First-principles data

hexagonal Gd2O2S [P-3m1] | HSE (remark: doubtful: it includes the strain energy of another functional's geometry) | formation energy -3.3 eV per atom; vs observed: formation enthalpy = -1744 kJ/mol, or -3.615 eV/atom (powder, average of compiled experimental values)
VPd5Au2 [I4/mmm] | SOGGA (remark: doubtful: it includes the strain energy of another functional's geometry) | formation energy -0.2 eV per atom
CdS [R3m] | r²SCAN | formation energy -0.8 eV per atom; vs observed: CdS (α, wurtzite, P63mc): formation enthalpy = -34.5 kcal/mol, or -0.748 eV/atom (298 K)
Ti4CoZn3 [P4/mmm] | HSE (remark: doubtful: it includes the strain energy of another functional's geometry) | formation energy -0.1 eV per atom
Al2S2Se [I41md] | r2SCAN+D3(BJ) (remark: doubtful: it includes the strain energy of another functional's geometry) | formation energy -1.2 eV per atom
AgAuCu2In8 [I4/mmm] | SCAN (remark: doubtful: it includes the strain energy of another functional's geometry) | formation energy -0.2 eV per atom
BeMgGe2N4 [Ama2] | vdW-DF2 (remark: doubtful: it includes the strain energy of another functional's geometry) | formation energy -0.4 eV per atom
In6Ga2Te3Se3S2 [Cm] | rev-vdW-DF2 | formation energy -0.4 eV per atom
RhPd4Ni4 [I4/mmm] | PET-OMat-S (machine-learned potential) | formation energy 0.0 eV per atom
Zn8InGa3Mg4 [P-1] | LDA (remark: doubtful: it includes the strain energy of another functional's geometry) | formation energy 0.1 eV per atom
TlCl2Br [Cm] | rVV10 | formation energy -0.8 eV per atom
VCo2Ni [R-3m] | MACE-MPA-0 (machine-learned potential) | formation energy -0.2 eV per atom
Ca3EuP2Br2 [Pm] | GGA-PBEsol | formation energy -1.6 eV per atom
Hf2Pt12AlGa [I4/mmm] | GGA-PBEsol | formation energy -0.9 eV per atom
Ag3Cu2Al3 [P3m1] | HSE (remark: doubtful: it includes the strain energy of another functional's geometry) | formation energy 0.0 eV per atom
Mg4In2N [I41/amd] | LDA (remark: doubtful: it includes the strain energy of another functional's geometry) | formation energy -0.4 eV per atom
Ta2RuCo5 [Cmmm] | r2SCAN+rVV10 | formation energy -0.1 eV per atom
PtCu3 [P63/mmc] | BLYP (remark: doubtful: it includes the strain energy of another functional's geometry) | formation energy -0.1 eV per atom; vs observed: PtCu3 (Pm-3m): formation enthalpy = -43.2 kJ/mol
SnHg3S4 [I-42m] | GGA-PBEsol | formation energy -0.2 eV per atom
UPtSn [P-62m] | GGA-PBEsol | formation energy -0.4 eV per atom
HfPt3S8 [C2/m] | MACE-MPA-0+D3(BJ) (machine-learned potential) | formation energy -0.7 eV per atom
LaIrGe [P63/mmc] | mBEEF (remark: doubtful: it includes the strain energy of another functional's geometry) | formation energy -0.9 eV per atom
CsK3Ac4Cl16 [R-3m] | PET-MAD-S 1.6 (machine-learned potential) | formation energy -2.6 eV per atom
CuAg3In4Te8 [R3m] | PET-MAD-S 1.6 (machine-learned potential) | formation energy -0.3 eV per atom